Simulation summary

Q: What does SG4 give for HgAlTlSnBr4 [Cm]?
A: The mean atomic volume is 30.2 Å³ per atom.

Task: estimate the DFT (PBEsol) result for Ge3O4 [Pbam].
Answer: mean atomic volume 12.9 Å³ per atom

Task: estimate the SevenNet-l3i5 (machine-learned potential) result for palmierite-type Ba3Nb2O8.
Answer: mean atomic volume 18.2 Å³ per atom
In the lab, Ba3Nb2O8 (R-3m) shows a volume of 17.29 Å³/atom (diffraction).

Task: estimate the PET-OMat-S (machine-learned potential) result for LiCu2Sb2 [I4/mmm].
Answer: mean atomic volume 21.2 Å³ per atom

Task: estimate the DFT (PBEsol) result for Cs2InSb [Amm2].
Answer: mean atomic volume 46.9 Å³ per atom

Q: What does MACE-MPA-0+D3(BJ) (machine-learned potential) give for Ge3Ga3Sb3SeS2 [P31m] (-1% uniaxial deformation along [11-20])?
A: The mean atomic volume is 26.5 Å³ per atom.

Task: estimate the SevenNet-0+D3(BJ) (machine-learned potential) result for Rb2AgTlI4 [P2/m].
Answer: mean atomic volume 41.6 Å³ per atom

Q: What does DFT (LDA) give for Y2PdRh [P4/mmm]?
A: The mean atomic volume is 19.5 Å³ per atom.

Task: estimate the SevenNet-0 (machine-learned potential) result for In5NP4 [R3m].
Answer: mean atomic volume 24.1 Å³ per atom

Q: What does WC give for HfTiNbZn [P4mm]?
A: The mean atomic volume is 17.2 Å³ per atom.

Q: What does vdW-DF2 give for HfCu5Al4 [P4/mmm]?
A: The mean atomic volume is 14.9 Å³ per atom.

Task: estimate the PBE0 result for Cu2TlAlSe4 [I-42m].
Answer: mean atomic volume 23.6 Å³ per atom

Q: What does hybrid DFT (HSE06) give for Rb2MnF4 [I4/mmm]?
A: The mean atomic volume is 18.1 Å³ per atom.

Q: What does MACE-MPA-0 (machine-learned potential) give for MgYIr2Ga2 [P-3m1] (-2% (0001) biaxial strain)?
A: The mean atomic volume is 17.6 Å³ per atom.

Q: What does SOGGA give for LiTaO3 [Pm-3m]?
A: The mean atomic volume is 12.1 Å³ per atom.
Experiment gives LiTaO3 (R3c) a volume of 10.57 Å³/atom (293 K, diffraction).

Task: estimate the PET-MAD-S 1.6 (machine-learned potential) result for Sr3AgPd2Zn3Ga3 [Cm].
Answer: mean atomic volume 23.1 Å³ per atom

Q: What does PET-OMAD-S (machine-learned potential) give for Rb2Ag2SeTe [P-6m2]?
A: The mean atomic volume is 31.1 Å³ per atom.

Q: What does PBEsol+D3(BJ) give for Ba2LuPO6 [Fm-3m] (-0.8% (001) biaxial strain)?
A: The mean atomic volume is 12.2 Å³ per atom.

Task: estimate the DFT (LDA) result for V2Co3 [I4/mmm].
Answer: mean atomic volume 10.8 Å³ per atom

Task: estimate the DFT (LDA) result for TiWN [Imma].
Answer: mean atomic volume 11.6 Å³ per atom

Task: estimate the DFT (PBEsol) result for BaPtZn [P-6m2].
Answer: mean atomic volume 25.1 Å³ per atom

Task: estimate the DFT (r2SCAN) result for CaPdZn [Imma].
Answer: mean atomic volume 18.8 Å³ per atom

Task: estimate the DFT (r2SCAN) result for CuIn3P2Se2 [P-4m2].
Answer: mean atomic volume 25.2 Å³ per atom

Task: estimate the optB88-vdW result for K3AgBr3I [Cm].
Answer: mean atomic volume 34.4 Å³ per atom